DFT results

| compound | symmetry | system | lab value | method | remark | result |
|---|---|---|---|---|---|---|
| tetragonal Ga$_2$PAs | P4/mmm | lattice parameters set to In$_2$PAs values | unstrained Ga2PAs (alloy, F-43m): band gap = 2.0 eV (300 K) | HSE06 | - | calculated band gap 0.00 eV |
| triclinic C$_6$H$_{10}$Cl$_4$N$_4$Pt | P$\bar{1}$ | under 1.5 GPa pressure | - | MS0 | - | mean electron mass 2.52 m_e |
| trigonal Be$_3$Zn$_3$S$_4$Te$_2$ | P3m1 | -0.75% (0001) biaxial strain | - | r²SCAN | - | volume 19.5 Å³/atom |
| rhombohedral CrF$_6$ (chromium(VI) fluoride) | R$\bar{3}$ | - | - | r2SCAN+rVV10 | - | volume 11.7 Å³/atom |
| PtPbO4 | P2/m | - | - | HSE06 | doubtful | calculated band gap 1.20 eV |
| orthorhombic Zr$_2$V$_2$CN$_3$ | Cmmm | - | - | MACE-MPA-0 (machine-learned potential) | - | shear modulus (Hill average) 123.5 GPa; Young's modulus (Hill average) 318.9 GPa; Poisson's ratio (Hill average) 0.291; longitudinal speed of sound in a polycrystal 8.031 km/s; transverse speed of sound in a polycrystal 4.357 km/s; elastic Debye temperature 654.8 K |
| KIn3As2Se2 | P-4m2 | - | - | r²SCAN | - | mean electron mass 0.10 m_e |
| trigonal V$_6$TeSe | P3 | - | - | r²SCAN | - | density of states within about 0.4 eV of the Fermi level 0.599 states/eV per atom; energy relative to the Pm-3 order -11.68 meV/atom |
| cubic ZrIrCo$_4$ | F$\bar{4}$3m | uniaxial [001] strain of +1% | - | HSE06 | - | calculated band gap 0.00 eV |
| orthorhombic WIr$_5$ | Amm2 | -2.4% (100) biaxial strain | - | PET-MAD-S 1.6 (machine-learned potential) | - | volume 14.0 Å³/atom |
| C5H5ClIN | P21/m | -2.25% uniaxial strain along [001] | - | r2SCAN+D4 | - | calculated band gap 2.35 eV |
| orthorhombic O (oxygen) | Cmme | - | - | r2SCAN+D3(BJ) | doubtful | hole mass (harmonic mean over directions) 1.783 m_e |
| Fe3Co3Ni | I4mm | +1.2% biaxial strain in the (110) plane | - | EAM (force field) | - | volume 11.4 Å³/atom |
| Pb5HgS3Te3 | P3m1 | - | - | vdW-DF | - | calculated band gap 0.77 eV |
| hexagonal Co$_2$Sn | P6$_3$/mmc | - | - | LDA | - | density of states within about 0.2 eV of the Fermi level 1.779 states/eV per atom; spin polarisation near the Fermi level -59.11 %; largest spin moment on one atom 0.979 μB |
| PtCoAl | Pnma | - | - | PBEsol | - | density 11.99 g/cm³; mean distance to the nearest neighbour 2.496 Å; lattice constant a 5.357 Å; lattice constant b 3.744 Å; lattice constant c 7.758 Å; shortest distance from Pt to another atom 2.553 Å |